Computed values

Compound; Space group; System; experiment; Functional; Remark; Result
RuRhAl2; Fm-3m; (110) surface, 10.5 Å film; -; r2SCAN; -; work function Φ 4.7 eV
Ta-Mo compound Ta₄Mo₃; No. 166; -; -; r2SCAN; -; density of electronic states g(E) within roughly 0.2 eV on either side of the Fermi level 0.738 states/eV per atom
AuAgK₂SeS; No. 8; -; -; r²SCAN+SOC; -; volume 26 Å^3/atom
Hg2SnSiAs4; I-4; Tl substituting for Hg (site 2 of 2), 1 in 8; -; r²SCAN+rVV10; -; theoretical occupied-unoccupied gap 0.000 eV
Ta-Ni-Al compound TaNi₂Al₃; No. 123; (110) face, thickness t = 6.1 Å; -; vdW-DF3-opt2; doubtful: it includes the strain energy of another functional's geometry; surface energy per unit area 2.1 J m⁻²
AuTi₄C₂As; No. 187; Cu atom occupying an Au lattice site (Cu_Au), on 1 of 4 sublattice sites; -; HISS; -; density of electronic states g(E) within roughly 0.4 eV on either side of the Fermi level 0.465 states/eV per atom
KPtF₆ (potassium hexafluoroplatinate(V)); No. 166; -; -; vdW-DF-C09; -; density of electronic states g(E) within roughly 0.4 eV on either side of the Fermi level 0.893 states/eV per atom
Pd-Au-Sn compound Pd₃AuSn; -; slab cut parallel to the (001) plane, ~9 Å thick, indexed on the ordered crystal's axes; -; HISS; -; density of electronic states g(E) within roughly 0.2 eV on either side of the Fermi level 0.338 states/eV per atom
nickel boride Ni₇B₃; No. 186; neutral vacant Ni site (Vac_Ni) (site 3 of 3), 40-site supercell; -; PBEsol; -; density of electronic states g(E) within roughly 0.4 eV on either side of the Fermi level 0.590 states/eV per atom
RbCsH₂Cl₄; No. 97; (100) face, thickness t = 10.7 Å; -; HSE06; -; E_vac − E_CBM 1.3 eV
strontium calcium titanium oxide SrCaTi₂O₆; No. 121; -; -; HSE06; -; theoretical band gap 3.6 eV
calcium tin bromide CaSn₂Br₆; No. 12; Ag atom occupying a Sn lattice site (Ag_Sn), on 1 of 6 sublattice sites; -; HSE06; doubtful: it includes the strain energy of another functional's geometry; substitutional energy 1.8 eV
potassium magnesium tin telluride K₂MgSnTe₄; No. 121; neutral vacant Mg site (Vac_Mg), 32-site supercell; -; HSE06; -; "theoretical maximum bandgap in the neighbourhood of the Fermi energy 0.931 eV; largest atomic spin magnetic moment 0.323 μB"
Ba2TiTaO6; Fm-3m; W substituting for Ta, 1 in 4; -; HSE06; doubtful; substitutional energy 3.2 eV
Mg-La-Pt-Cu compound Mg₄La₂PtCu; No. 38; -; -; HSE06; doubtful: it includes the strain energy of another functional's geometry; enthalpy of formation -0.5 eV atom⁻¹
yttrium ruthenium antimonide Y₆RuSb₂; No. 189; neutral vacant Y site (Vac_Y) (12-fold site), 27-atom cell, μi = μi(pure element); -; r²SCAN+SOC; doubtful: it includes the strain energy of another functional's geometry; formation energy 2.0 eV
HgPH3; P21/m; sheet, 3 layers; -; rVV10; -; theoretical Eg (direct) 2.376 eV
Hf-Ta-Mn compound Hf₃TaMn₄; No. 123; -; -; PBEsol; -; "cell length a 3.092 angstrom; c 12.41 angstrom; theoretical density 13.11 g/cc; nearest-neighbor distance averaged over all atoms 2.665 angstrom; smallest interatomic separation 2.627 angstrom"
sodium thallium indium sulfide Na₂TlInS₄; No. 10; neutral vacant Na site (Vac_Na) (site 2 of 2), 32-atom cell, μi = μi(pure element); -; SevenNet-0+D3(BJ) (machine-learned potential); -; formation energy 2.8 eV
nickel arsenide Ni₂As; No. 225; Pt atom occupying a Ni lattice site (Pt_Ni), on 1 of 16 sublattice sites; -; r2SCAN; -; density of electronic states g(E) within roughly 0.4 eV on either side of the Fermi level 0.781 states/eV per atom
MnGa₂O₄ (manganese gallate); No. 12; (110) face, thickness t = 14.3 Å; -; r2SCAN; not the ground state; magnetic moment per atom 0.7 μB/atom
ordered In₃Se₃.₅S₀.₅; No. 166; intermediate pair configuration; -; LDA; -; density of electronic states g(E) within roughly 0.4 eV on either side of the Fermi level 0.181 states/eV per atom
Co (cobalt); No. 225; -; Co (cubic close-packed (fcc), nanocrystalline, Fm-3m): ordered moment = 1.8 μB (film, 21.6 nm, for Co, 300 K, SQUID magnetometry); HSE06; -; "density of electronic states g(E) within roughly 0.2 eV on either side of the Fermi level 0.429 states/eV per atom; spin polarization around the Fermi energy -53.68 %; largest atomic spin magnetic moment 1.988 μB"
Sc-Pd-Al compound Sc₄Pd₂Al; No. 166; (0001) face, thickness t = 14.7 Å; -; LDA; -; density of electronic states g(E) within roughly 0.2 eV on either side of the Fermi level 0.764 states/eV per atom
Ag4Cu3; C2/m; -; -; EAM (force field); -; volume 15 Å^3/atom
Mg-Y-Pt-Al compound Mg₃Y₃Pt₂Al; No. 189; (10-10) face, thickness t = 19.3 Å; -; r²SCAN+SOC; -; surface energy per unit area 1.3 J m⁻²
B2 AlIr; Pm-3m, No. 221; Bi incorporated on the Al sublattice, 1 in every 16 substituted; -; HSE06; -; substitutional energy 6.9 eV
cobalt platinum selenide CoPtSe₄; No. 10; 2D sheet, layer count 3; -; r2SCAN; -; density of electronic states g(E) within roughly 0.2 eV on either side of the Fermi level 0.459 states/eV per atom
TeO₂ (tellurium dioxide); No. 43; (010) face, thickness t = 7.9 Å; -; r2SCAN; -; E_vac − E_CBM 2.7 eV
Ti2Ir2CoCuAl2; P-4m2; neutral Ir vacancy (site 2 of 2), 32-atom cell, from the pure elements; -; PET-OMat-S (machine-learned potential); -; formation energy 2.7 eV
titanium molybdenum antimonide Ti₂MoSb; No. 123; -; -; r2SCAN; -; volume 17 Å^3/atom
RhCu2Al3; P4/mmm; -; -; r²SCAN-L; -; density of electronic states g(E) within roughly 0.4 eV on either side of the Fermi level 0.329 states/eV per atom